Calculated properties

PBEsol predicts that Nb2RuCu3 (P63/mmc) has a density of states within about 0.4 eV of the Fermi level of 0.934 states/eV per atom, a shear modulus (Hill average) of 65.12 GPa, a Young's modulus (Hill average) of 176.9 GPa, an elastic constant C11 of 301.9 GPa, an elastic constant C12 of 209.3 GPa and an elastic constant C13 of 131.7 GPa.
HSE06 predicts that ordered Zn0.5Mg0.5Se (Cm, monoclinic) (chemically ordered, Pm) has a volume of 24.7 Å³ per atom.
r²SCAN predicts that lanthanum lutetium oxide (LaLuO3) (P3m1, trigonal) has a lowest optical phonon at the zone centre (negative if imaginary) of 103.9 cm⁻¹.
TM gives AgMgRbTe2 (I-4m2, tetragonal) (remark: doubtful) a hole mass (harmonic mean over directions) of 0.960 m_e.
MS-B86bl predicts that Nb2Si4TaW4Zr (Amm2, orthorhombic) has a density of states within about 0.4 eV of the Fermi level of 0.683 states/eV per atom.
HSE06+D3 predicts that decane (C10H22) (P-1, triclinic) (under 2 GPa pressure) (remark: doubtful) has a hole mass (harmonic mean over directions) of 1.974 m_e.
r2SCAN+D3(BJ) gives orthorhombic diantimony triselenide (strained +1.5% in shear between [001] and [010]) a hole mass (harmonic mean over directions) of 0.544 m_e, an energy relative to the unstrained cell of 0.490 meV/atom and a shear stress of 0.369 GPa.
r²SCAN gives AuCo3Sn2 (P-3m1, trigonal) (AFM stacking of FM (11-20) layers) (remark: doubtful: it includes the strain energy of another functional's geometry) an energy relative to the ferromagnetic start of 67.63 meV per Co atom.
HSE06 gives Pu3Si2 (P4/mbm) a density of states within about 0.2 eV of the Fermi level of 0.640 states/eV per atom, a spin polarisation near the Fermi level of 44.88 % and a largest spin moment on one atom of 5.369 μB.
r2SCAN+rVV10 gives Br4K2Mn (I4/mmm, tetragonal) (remark: not the ground state) an electron effective mass of 1.05 electron masses.
PBEsol gives C5Nb2Ta2Ti (R3m, rhombohedral) a volume of 10.8 Å³ per atom.
HSE06 gives Ba3As2Sb (P-62m) (-2.4% biaxial strain in the (10-10) plane) a volume of 37.5 Å³ per atom.
HSE06 gives ordered In0.5Al0.5Se (P4/mmm, tetragonal) (at the lattice parameters of InSbSe2) a calculated band gap of 0.00 eV.
LDA gives Y3Tl (Pm-3m) (+1.5% biaxial strain in the (111) plane) (remark: without LO-TO splitting) a highest zone-center phonon of 176 cm⁻¹.
PBEsol gives Ga2Ir2La (I4/mmm, tetragonal) a volume of 18.4 Å³ per atom.
vdW-DF3-opt1 gives Al2As3B2N (Amm2, orthorhombic) a formation energy of -0.05 eV per atom.
HSE06 gives Ag3P11 (Cm) (+2% biaxial strain in the (100) plane, other dimensions held) a calculated band gap of 1.60 eV.
LDA predicts that At2Pb (P63mc, hexagonal) has a hole mass (harmonic mean over directions) of 0.548 m_e.
MS-PBEl gives RuZn (P4/mmm) (on the lattice of FeZn) a density of states within about 0.2 eV of the Fermi level of 1.164 states/eV per atom and a mean Fermi velocity of 4.451 10⁵ m/s.
GW (G0W0 from r2SCAN) gives orthorhombic dibismuth triselenide (Pnma, orthorhombic) ((001)-plane biaxial strain: -0.75%) a calculated smallest direct gap of 1.490 eV. Experimentally, unstrained Bi2Se3 (trigonal layered, R-3m) has a band gap of 0.2 eV (optical measurement).
PET-OMAD-S (machine-learned potential) gives ordered Ge0.875Si0.125 (P-4m2, tetragonal) (-1% strain applied along the [100] axis) a lowest optical phonon at the zone centre (negative if imaginary) of 67.55 cm⁻¹.
DD-r2SCANH predicts that F6InNaTi (P312, trigonal) has a calculated band gap of 4.97 eV.
SevenNet-l3i5 (machine-learned potential) gives L12 FePd3 (Pm-3m, cubic) (under 5 GPa pressure) a volume of 14.4 Å³ per atom.
GAM gives PbSe5Sn4 (C2/m, monoclinic) ((001)-plane biaxial strain: +2.4%) a volume of 32.0 Å³ per atom.
HSE06 gives AuCu3S2 (R32, rhombohedral) a calculated band gap of 1.74 eV.
PBEsol gives MnNiO8Se2 (P-3m1, trigonal) (remark: not the ground state) a shear modulus (Hill average) of 29.72 GPa, a Young's modulus (Hill average) of 80.80 GPa, an elastic constant C11 of 181.5 GPa, an elastic constant C12 of 91.36 GPa, an elastic constant C13 of 66.65 GPa and an elastic constant C33 of 101.8 GPa.
GW (G0W0 from r2SCAN) predicts that C10H8BrN3O2 (P21/m, monoclinic) ((001)-plane biaxial strain: +2%) has a calculated smallest direct gap of 5.060 eV.
PBEsol predicts that Ag3TeO3F3 (R3) (on the lattice of Ag3SeO3F3) has a density of states within about 0.2 eV of the Fermi level of 0.461 states/eV per atom.
PBEsol predicts that Cr5GaV6 (Immm, orthorhombic) has an elastic Debye temperature of 460.1 K.
HISS predicts that CdCoRhTi (F-43m, cubic) has a calculated band gap of 0.00 eV.
PBEsol predicts that LuCoC2 (P4/nmm) has a formation energy of -0.38 eV per atom.
rev-vdW-DF2 gives Pb5Te2I6 (C2/m) a volume of 39.2 Å³ per atom.